First-principles data

Y₂HfSiO₇ (Cm, No. 8) by SevenNet-0 (machine-learned potential) → enthalpy of formation -3.39 eV per atom
GeSi₃C₃Sn (R3m, No. 160), under uniaxial strain of -0.5% in the [11̄00] direction by PBEsol → mean lateral strain ε_lat 0.099 %
Cs₂AgGaF₆ (Fm3̄m, No. 225) by MACE-MPA-0 (machine-learned potential) → longitudinal wave velocity of the polycrystalline aggregate 3.177 km/s, isotropic aggregate VS 1.415 km/s, elastic-constant Debye temperature TD 180.8 K
BiSbI₆, sheet by LDA (remark: without LO-TO splitting) → highest phonon wavenumber at q = 0 (without LO–TO splitting) 175 cm^-1
Sr₂RuSnO₆ (I4/m, No. 87), +1.6% strain along [001], no Poisson relaxation by PBE → net magnetization 0.20 μB/atom
GaAlSb2 (R3m), +2.4% biaxial strain in the (0001) plane by PET-OMAD-S (machine-learned potential) → V/N 29.9 Å³ per atom
Li5PS4Cl2 (Amm2) by r2SCAN → unit-cell edge length a 7.168 Å, b 10.36 Å, lattice parameter c 5.944 Å, theoretical density 1.992 g/cm³, mean nearest-neighbour (NN) spacing 2.220 Å, shortest Li nearest-neighbour distance 2.305 Å
w-BN, under uniaxial strain of +1% in the [11̄00] direction by LDA (remark: without LO-TO splitting) → highest phonon wavenumber at q = 0 (without LO–TO splitting) 1128 cm^-1; vs measured: unstrained BN (hexagonal, P63/mmc): highest zone-centre phonon = 1370 cm⁻¹ (Lorentz oscillator parameters from literature infrared data)
Ga₅AlN₆ (Cm, No. 8), -3.6% strain along [010], no Poisson relaxation by GFN1-xTB (tight binding) → E_strain 9.498 meV per atom, applied uniaxial stress (σ > 0 for tension) -6.735 GPa
ordered Hf₀.₆Zr₀.₄N (I4/mmm, No. 139) by PBEsol (remark: without LO-TO splitting) → highest phonon wavenumber at q = 0 (without LO–TO splitting) 539 cm^-1
monoclinic CoAs₂ by optB88-vdW (remark: doubtful: the gap is so narrow that the bands may be crossed or inverted) → calculated minimum direct energy gap 0.225 eV; vs measured: band gap = 0.35 eV (thermal gap, approximate)
HfSiO₄ (P4̄2₁m, No. 113), under an applied pressure of 5 GPa by PBEsol → calculated energy band gap 3.03 eV; vs measured: HfSiO4 (amorphous) at ambient pressure: band gap = 6.0 eV
MnFeAl₄O₈ (I4̄m2, No. 119) by r2SCAN → highest spin magnetic moment among all atomic sites 4.460 μ_B
cuprite-type Ag₂O (Pn3̄m, No. 224) by HSE06 → calculated energy band gap 1.28 eV; vs measured: band gap = 1.2 eV (300 K)
ordered InP₀.₂₅Sb₀.₇₅ (Cm, No. 8) by PBEsol → calculated energy band gap 0.00 eV
ReO3-type WO₃, ε_biax = -1% in the (001) plane by GW (G0W0 from PBE) → calculated energy band gap 1.10 eV; vs measured: WO3 (P21/c): band gap = 2.8 eV (n-type)
ordered Ge₀.₁₂₅Si₀.₈₇₅C (P3m1, No. 156) by PET-OMat-S (machine-learned potential) → elastic modulus C44 151.2 GPa
HfGeO₄ (I4₁/a, No. 88) by PBEsol → theoretical density 8.550 g/cm³, mean nearest-neighbour (NN) spacing 1.836 Å, unit-cell edge length a 4.843 Å, lattice parameter c 10.44 Å, ⟨dNN⟩ (Ge site, 4-fold coordination) 1.780 Å; vs measured: a = 4.862, c = 10.497 Å
ordered PbS₀.₅Se₀.₅ (P4/nmm, No. 129), ε_biax = +1.5% in the (001) plane by HSE06 → calculated energy band gap 0.94 eV; vs measured: unstrained PbS0.5Se0.5 (alloy, Fm-3m): band gap = 0.33 eV (300 K)
LaSc₂AlO₆ (R32, No. 155) by PBE → V/N 12.6 Å³ per atom
CdZn3SO3 (Pm), +1.5% biaxial strain in the (001) plane by PET-OMat-S (machine-learned potential) (remark: without LO-TO splitting) → highest phonon wavenumber at q = 0 (without LO–TO splitting) 506 cm^-1
ZnS (P6₃mc, No. 186), ε_biax = -1.6% in the (0001) plane by PET-MAD-S 1.6+D3(BJ) (machine-learned potential) → V/N 18.9 Å³ per atom; vs measured: unstrained ZnS (16-layer polytype, P63mc): volume = 19.78 Å³/atom (diffraction)
ZrSnSe₂Te₂, sheet, uniaxial strain of +2.4% parallel to the shortest primitive vector by PBEsol → uniaxial stress (tension positive) 1.191 N/m
beta-SiC, under uniaxial strain of +2% in the [110] direction by MEAM (force field) → E_strain 4.233 meV per atom, applied uniaxial stress (σ > 0 for tension) 6.550 GPa